Calculations on the AlTa$_2$O$_6$(001) surface in P4$_2$/mnm, No. 136 (4.5 Å thick film) with optB88-vdW (remark: doubtful: a missing or small moment may come from starting with too little spin, or none) yield a work function Φ of 4.67 eV.
With DFT (PBEsol), we obtain for a neutral Cu vacancy in Ba2PtCuSb2 in P-6m2 (24-atom cell) a N(E) within ~0.4 eV of E$_F$ of 0.481 states/eV per atom.
Calculations on a neutral Sn vacancy in SnSb11 in P3m1 (48-atom cell) with MS-PBEl yield a N(E) within ~0.4 eV of E$_F$ of 0.341 states/eV per atom.
Calculations on Pb incorporated on the Si sublattice (site 4 of 6) in Sn$_2$Ge$_2$Si$_3$ in Cm, No. 8 (substituted fraction x = 1/18) with DFT-LDA (remark: doubtful: it includes the strain energy of another functional's geometry) yield a ΔE$_{sub}$ of 0.38 eV.
Calculations on the ZnNi$_2$Sc(110) surface in P4/mmm, No. 123 (11.0 Å thick film) with DFT-LDA yield a work function Φ of 4.35 eV.
Calculations on Al$_2$Sr$_3$Si$_2$ in C2/m, No. 12 with r2SCAN+SOC yield a N(E) within ~0.4 eV of E$_F$ of 0.288 states/eV per atom.
With revM06, we obtain for triclinic copper tungstate (remark: not the ground state) a theoretical HOMO-LUMO energy gap ΔE$_{HL}$ of 5.444 eV and a largest local spin magnetic moment μ$_{spin}$ of 0.810 Bohr magnetons. Measurements on CuWO4 (P-1) find an ordered moment of 0.67 μB (triclinic cuproscheelite, for Cu).
Calculations on Si incorporated on the Ga sublattice in Ga$_2$AuLa in R$\bar{3}$m, No. 166 (substituted fraction x = 1/16) with mBEEF yield a N(E) within ~0.4 eV of E$_F$ of 0.431 states/eV per atom.
Calculations on Mo incorporated on the Cu sublattice in CsCl-type CuPd (substituted fraction x = 1/16) with HSE06 hybrid DFT (remark: doubtful: a missing or small moment may come from starting with too little spin, or none) yield a N(E) within ~0.4 eV of E$_F$ of 0.268 states/eV per atom.
With WC, we obtain for the SnGaHf$_4$N$_2$(11$\bar{2}$0) surface in P$\bar{6}$m2, No. 187 (4.8 Å thick film) (remark: doubtful: it includes the strain energy of another functional's geometry) an E$_{surf}$ of 1.96 J m-2.
Calculations on Cu$_2$GeSTeSe in P1, No. 1 with HSE06 hybrid DFT (remark: doubtful: it includes the strain energy of another functional's geometry) yield a mixing energy relative to Cu$_2$GeSSe$_2$ and Cu$_2$GeSTe$_2$ in the Imm2 structure of 11.09 meV/atom.
Calculations on Ag4Au4Ga2Sb in C2/m with PBEsol+D3(BJ) (remark: doubtful: the k-mesh, or the interpolation on it, may be too coarse) yield a N(E) within ~0.4 eV of E$_F$ of 0.290 states/eV per atom.